Simulation summary

- BaTaF7 (Pa-3): r2SCAN+rVV10 mass density 6.31 g/cc, energy relative to competing phases -165 meV/atom, cohesive energy per atom 5.73 eV per atom
- LaAg3AlTa3O12 (R-3c, rhombohedral): r2SCAN meta-GGA atomic volume 12.0 Å³/atom
- β-LiAlSiO4 (P6422, hexagonal): HSE06 hybrid DFT calculated direct gap Eg^dir 6.60 eV
- Zn3BeO4 (zinc beryllium oxide) (Pmn21, orthorhombic): HSE06 hybrid DFT net spin moment 0.00 μB per atom
- MnGe (P63/mmc): r2SCAN meta-GGA mass density 6.50 g/cc, energy relative to competing phases 30 meV/atom, cohesive energy per atom 3.68 eV per atom, N(EF) 0.27 per eV per atom
- alpha-NaFeO2-type SrHfN2, (10-14)-oriented surface: r2SCAN meta-GGA specific surface energy 0.81 J m⁻²
- YAlBr6 (yttrium aluminum bromide) (P-1, triclinic): r2SCAN meta-GGA E_f -1.69 eV per atom
- LiCuGa2S4 (lithium copper gallium sulfide) (I-4, tetragonal): r2SCAN meta-GGA atomic volume 19.1 Å³/atom
- YNbO4 (I41/amd): HSE06 hybrid DFT calculated direct gap Eg^dir 5.69 eV, calculated electronic band gap Eg with SOC included 5.66 eV; vs observed: YNbO4 (C2/c): band gap 4.4 eV (transmittance); YNbO4 (monoclinic fergusonite, C2/c): band gap 4.55 eV (powder, UV-vis diffuse reflectance)
- NaSn2As3 (sodium tin arsenide) (Cmc21, orthorhombic): r2SCANh net spin moment 0.00 μB per atom
- Zr4Cd2GaN2 (zirconium cadmium gallium nitride) (R3m, rhombohedral): r2SCAN meta-GGA shear modulus of elasticity 71 GPa, Young's modulus E 180 GPa
- Sc2NiSi6 (Cmmm): r2SCAN meta-GGA K0 106 GPa
- Cu2Mg10Zn13Te24 (copper magnesium zinc telluride) (Pm, monoclinic): r2SCAN meta-GGA energy relative to competing phases 33 meV/atom
- Ca2GeO4 (Fd-3m): r2SCAN meta-GGA shear modulus of elasticity 71 GPa, Young's modulus E 183 GPa
- TaMnSi4 (tantalum manganese silicide) (P4/mmm, tetragonal), (101)-oriented surface, sites: 1: RPA, on RPBE's structures H adsorption energy (RPA) -0.28 eV
- K7Pb4CuI16 (potassium lead copper iodide) (Pm, monoclinic): HSEsol net spin moment 0.00 μB per atom